DFT results

crystal  symmetry  functional  mean atomic volume [Å^3/atom]  lab value
Pb2ScNbO6  Cm  r2SCAN+rVV10  13.7  -
strontium iron oxide Sr2Fe2O5  I4/mmm  DFT-r2SCAN  13.2  Sr2Fe2O5 (Ima2): volume = 13.57 Å³/atom (diffraction)
BaF3O2Ta  P4/nmm  r2SCAN+rVV10  13.7  -
zinc nickel sulfide ZnNiS2  Pc  r2SCAN+rVV10  18.2  -
cesium hexafluorobismuthate  R-3  r2SCAN+rVV10  17.7  volume = 18.78 Å³/atom (diffraction)
AsBaBe2Si  I4mm  DFT-PBE  19.5  -
potassium copper zinc telluride KCuZnTe2  I-4m2  DFT-PBE  28.0  -
lithium vanadium bromide LiVBr3  R-3c  DFT-PBE  24.6  -
gadolinium oxyfluoride  P-62m  DFT-r2SCAN  12.7  -
strontium copper aluminum silicide SrCuAl2Si  I4mm  DFT-PBE  19.3  -
intermetallic La2NiAu  Pmma  DFT-r2SCAN  25.3  -
silver zirconium selenide AgZr2Se4  P-3m1  r2SCAN+D4  25.7  -
Bi3AlTeCl4  R-3m  r2SCAN+rVV10  33.3  -
Rb2VOCl4  P4mm  r2SCAN+U  28.4  -
TbPd2Cd4  I4/mmm  DFT-r2SCAN  19.9  -
rubidium manganese fluoride RbMnF4  P4/mmm  r2SCAN+U  16.1  RbMnF4 (P21/c): volume = 15.33 Å³/atom (293 K, diffraction)